Computed values

WC gives ordered Mg0.2Cd0.6Zn0.2S0.6Se0.4 (P1, #1) (P1 chemical order, 47% hetero-pairs) a mean electron effective mass of 0.13 m_e.
r2SCAN+rVV10 gives Nb2Ni (P4/nmm, #129) a volume of 15.4 Å³/atom.
DFT (LDA) predicts that Pd5Pt (P-62m, #189) has a density of states within about 0.2 eV of the Fermi level of 2.212 states/eV per atom.
hybrid DFT (HSE06) gives ordered In0.125Ga0.375Al0.5N (P3m1, #156) (ε_[0001] = +2.25%, uniaxial) a mean transverse strain of -0.435 %.
PBE0-1/3 predicts that NaBe2Zn2P3 (R3m, #160) (R3m chemical order, 67% hetero-pairs) (remark: doubtful: it includes the strain energy of another functional's geometry) has an energy relative to the R-3m order with 67% unlike pairs of -35.14 meV/atom.
DFT (r2SCAN) predicts that lithium niobate-type MgTiO3 (ε_[1-100] = +0.75%, uniaxial) has a hole mass (harmonic mean over directions) of 2.016 m_e, an energy relative to the unstrained cell of 0.454 meV/atom and a uniaxial stress, positive in tension of 1.900 GPa.
PET-OMAD-S (machine-learned potential) gives VRe8 (I4/mmm, #139) a lowest optical phonon at the zone centre (negative if imaginary) of -79.29 cm⁻¹.
MACE-MPA-0 (machine-learned potential) predicts that CaPdSn (P2_1/c, #14) has a bulk modulus of 49 GPa.
r2SCAN+rVV10 predicts that Au4AgGa (Cmmm) has a density of states within about 0.2 eV of the Fermi level of 0.296 states/eV per atom.
SevenNet-l3i5 (machine-learned potential) gives Cu2ZnSnSe3Te (Cm) a volume of 25.2 Å³/atom.
optB88-vdW predicts that In2Al2NAs3 (Amm2, #38) (remark: doubtful: the average over energy may be far from the value at the Fermi level itself, and can even change the other way) has a density of states within about 0.2 eV of the Fermi level of 0.128 states/eV per atom.
WC predicts that A15 V3Sn has a density of states within about 0.2 eV of the Fermi level of 1.622 states/eV per atom.
DFT-PBEsol predicts that NbRu4Al3 (Cmmm) (+1.6% biaxial strain in the (100) plane, other dimensions held) has a density of states within about 0.2 eV of the Fermi level of 0.501 states/eV per atom, an energy relative to the unstrained cell of 11.50 meV/atom and a mean in-plane stress, positive in tension of 8.008 GPa.
B1WC gives Cd2Hg3ZnS6 (P3m1, #156) a computed band gap of 1.15 eV.
BEEF-vdW gives TiMo4Al (C2/m, #12) (remark: doubtful: it includes the strain energy of another functional's geometry) a formation energy of -0.14 eV/atom.
SevenNet-l3i5 (machine-learned potential) gives Hf6HgBi2 (P-62m) (remark: doubtful: it relaxed to a cell whose proportions differ from the given one's by over 8%) an elastic constant C44 of 42.52 GPa, a Poisson's ratio (Hill average) of 0.398, a longitudinal speed of sound in a polycrystal of 3.300 km/s, a transverse speed of sound in a polycrystal of 1.359 km/s and an elastic Debye temperature of 161.5 K.
Stillinger-Weber (force field) predicts that Zn5HgSe3Te3 (P3m1, #156) has a volume of 26.4 Å³/atom.
DFT-PBEsol predicts that NaLi2AcP2 (P-3m1) has a volume of 19.8 Å³/atom.
Measurements on La3NbO7 (Pnma) find a = 7.747, b = 11.149, c = 7.611 Å (diffraction, on the paper's own axes). hybrid DFT (HSE06) predicts that La3NbO7 (Pnma, #62) has a lattice constant a of 7.741 Å, a lattice constant b of 11.10 Å, a lattice constant c of 7.737 Å, a density of 6.209 g/cm³ and a mean distance to the nearest neighbour of 2.150 Å.
hybrid DFT (HSE06) gives Hf3Zn5 (Pmmm) a computed band gap of 0.00 eV.
DFT (r2SCAN) predicts that Ru2NiAl2 (I4mm, #107) (ε_[001] = -2.4%, uniaxial) has a density of states within about 0.2 eV of the Fermi level of 0.989 states/eV per atom, an energy relative to the unstrained cell of 4.490 meV/atom and a uniaxial stress, positive in tension of -4.562 GPa.
DFT-PBEsol predicts that HfCo2Ga (P4/mmm, #123) has a density of states within about 0.4 eV of the Fermi level of 0.747 states/eV per atom and an energy relative to the Fm-3m order of 86.08 meV/atom.
DFT (r2SCAN) gives Zn3Ga2Se6 (R3, #146) (biaxially strained by +2% in the (10-10) plane) a hole mass (harmonic mean over directions) of 0.646 m_e, an energy relative to the unstrained cell of 5.434 meV/atom and a mean in-plane stress, positive in tension of 1.880 GPa.
PET-OMat-S+D3(BJ) (machine-learned potential) predicts that C6N4 (P-43m, #215) has an elastic Debye temperature of 1712 K.
SOGGA predicts that ordered In0.8Al0.2P0.4Sb0.6 (Imm2, #44) has an elastic Debye temperature of 233.9 K.
TM predicts that HfTi2Te6 (P-31m, #162) (biaxially strained by -1.2% in the (0001) plane) has a computed band gap of 0.00 eV.
hybrid DFT (HSE06) gives Cd4SeTe3 (P3m1) (on the lattice of Cd4STe3) a computed band gap of 1.26 eV.
SevenNet-0 (machine-learned potential) predicts that Ti2Cr6C4AsP3 (Cm, #8) has a volume of 11.3 Å³/atom.
hybrid DFT (HSE06) gives ordered Rb0.5K0.5CO (Cmcm, #63) (ε_[010] = -3%, uniaxial) a mean electron effective mass of 0.62 m_e.
hybrid DFT (HSE06) gives CoNiMn2 (P-6m2, #187) a computed band gap of 0.00 eV.
DFT-PBEsol gives Sc4IrCoFe2 (R-3m, #166) a computed band gap of 0.00 eV.
When unstrained YN (Fm-3m) is measured, the band gap is 1.5 eV. hybrid DFT (HSE06) gives rock salt YN (ε_[001] = +2%, uniaxial) a computed band gap of 1.06 eV.